First-principles data

Crystal  Space group  Case  Method  Remark  Result  lab value
Li6InN3 (lithium indium nitride)  P-1  -  r²SCAN  -  shear modulus of elasticity 48 GPa; Young modulus 121 GPa  -
Sr2CdGe3(PO4)6  C2/c  -  r2SCANh  -  average volume per atom 12 A^3/atom  -
KYS2 (potassium yttrium sulfide)  R-3m  (10-14) surface plane  r2SCAN+rVV10  -  ionization potential 5.0 eV  -
La12Pd24Zn8Ga  Pm-3m  interstitial H  r²SCAN  -  binding energy for single-H insertion 0.61 eV; effective volume of one added hydrogen atom -3.3 Å3; H-induced change in net cell magnetic moment (one atom added) 0.00 μ_B  -
Mn4SiB4  Immm  (010) surface plane  r²SCAN  -  E_vac − E_F 5.1 eV  -
Th-Ni-Cu compound ThNiCu2  R-3m  -  r2SCAN, from the Fermi surface  -  ⟨ω_p⟩ 2.90 eV  -
FeGa5  I4/mcm  -  r²SCAN  -  average volume per atom 16 A^3/atom  -
CrB-type ZrSi  -  (001) surface plane  r²SCAN  -  γ_surf 1.9 J/m^2  -
CaBi2O6 (calcium bismuth oxide)  P-31m  (0001) surface plane  r²SCAN  -  ionization potential 6.3 eV  -
Pd-Cu-Ag-Au compound Pd2Cu10AgAu11  P4/mmm  -  r²SCAN  -  shear modulus of elasticity 31 GPa; Young modulus 88 GPa  -
InAlGe2Se2  R3m  -  r2SCAN+rVV10  -  average volume per atom 26 A^3/atom  -
Ti15S28 (titanium sulfide)  P312  -  r2SCAN+D4  -  average volume per atom 20 A^3/atom  -
LaY2IrN  Cmcm  (132) surface  r²SCAN  -  γ_surf 0.9 J/m^2  -
Ba3Nb32VO56 (barium niobium vanadium oxide)  P1  -  r²SCAN  -  formation energy from the elements -2.7 eV/atom  -
LuSnF7 (lutetium tin fluoride)  P2_1/c  -  r²SCAN  -  calculated direct gap E_g^dir 5.63 eV  -
antiferrodistortive SrTiO3  -  (103) surface plane  r²SCAN  -  γ_surf 1.2 J/m^2  -
Sr2IrSbO6  P21/c  (011) surface  r²SCAN  -  γ_surf 1.1 J/m^2  -
Zn2Sc3In5Sn2O18  P-1  (-111) surface plane  r²SCAN  -  γ_surf 1.3 J/m^2  -
Li3TaO4  I-43m  -  HSE06  -  calculated E_g 6.0 eV  Li3TaO4 (alloy, Fm-3m): band gap 4.65 eV
tetragonal γ-LiAlO2  -  -  HSE06  -  calculated direct gap E_g^dir 6.55 eV; ρ 2.63 g/cc  density 2.55 g/cm³ (γ)
KNaGa2O4 (potassium sodium gallium oxide)  I-4  point defect Mg(Ga)  r2SCAN, against HSE06's band edges  -  acceptor level position above E_v 1.79 eV; deepest defect level measured from the nearest band edge 1.79 eV  -
ZnBe4Te5 (zinc beryllium telluride)  I-4  -  r²SCAN  -  net magnetization 0.0 μB/atom  -
Zr-Pd-Sn compound Zr25Pd27Sn26  R3  -  r²SCAN  the magnetic order is undecided  net magnetization 0.0 μB/atom  -
CuV4S8 (copper vanadium sulfide)  F-43m  spin polarisation off  r²SCAN  -  calculated E_g 0.0 eV  -